## Cu2MgSiSe4 (Pmn21)
HSE06 hybrid DFT results
calculated band gap: 2.11 eV

## MgBeTe2 (Pna21)
HSE06 hybrid DFT results
calculated band gap: 3.27 eV

## VSnLiO₄ (Imma, #74)
r2SCAN+U+rVV10 results
calculated band gap: 1.55 eV

## BaBS₃ (P2₁/c, #14)
HSE06 hybrid DFT results
calculated band gap: 3.69 eV

## MoYN₃ (R3c, #161)
r2SCAN meta-GGA results
calculated band gap: 1.53 eV

## NbBiO₄ (Pnna, #52)
HSE06 hybrid DFT results
calculated band gap: 4.35 eV
experimental value: band gap = 3.08 eV (powder, diffuse reflectance)

## Ni₂Sc₇Te₂ (Imm2, #44)
r2SCAN meta-GGA results
calculated band gap: 0.00 eV

## BeNa₃H₅ (I4/mcm, #140)
HSE06 hybrid DFT results
calculated band gap: 4.97 eV

## MgPd4H4 (I4/m)
r2SCAN meta-GGA results
calculated band gap: 0.00 eV

## alpha-MoMnO₄
r2SCANh results
calculated band gap: 3.10 eV

## Pr2SiP (Cmcm)
r2SCAN meta-GGA results
remark: 4f levels left out
calculated band gap: 0.00 eV

## P2Cl4 (P-1)
evGW0 results
calculated band gap: 4.98 eV

## Ca₂PN₃ (Cmce, #64)
r2SCAN meta-GGA results
calculated band gap: 3.09 eV

## WIn₆O₁₂ (R3̄, #148), spin-unpolarized
r2SCAN meta-GGA results
calculated band gap: 2.70 eV

## K2Mg3SiP4 (C222)
HSE06 hybrid DFT results
calculated band gap: 1.96 eV

## K2Ga3 (I4/mmm)
HSE06 hybrid DFT results
calculated band gap: 0.72 eV